First-principles data

1. silver selenogallate in P42/m: DFT-PBEsol mean atomic volume 29.7 A^3/atom; vs measured: AgGaSe2 (I-42d): volume = 24.26 Å³/atom (diffraction)
2. HgNa2SiSeTe3 in Cm: DFT-r2SCAN mean atomic volume 31.1 A^3/atom
3. Pt2CaSiGe in I4mm: DFT-HSE06 mean atomic volume 18.1 A^3/atom
4. α-tetraphosphorus pentasulfide: r2SCAN+D3(BJ) mean atomic volume 23.7 A^3/atom; vs measured: P4S5 (P21/m): volume = 23.20 Å³/atom (diffraction)
5. mercury(II) telluride in F-43m, under 4 GPa pressure: Stillinger-Weber (force field) mean atomic volume 31.0 A^3/atom; vs measured: HgTe (F-43m) at ambient pressure: volume = 33.50 Å³/atom (diffraction)
6. SnGe6Si in P3m1, under 1.5 GPa pressure: PET-MAD-S 1.6 (machine-learned potential) mean atomic volume 23.5 A^3/atom
7. In4AuSb5 in Imm2: HSE12s mean atomic volume 33.8 A^3/atom
8. K2YBiS4 in P2/m: PET-OMat-S (machine-learned potential) mean atomic volume 27.0 A^3/atom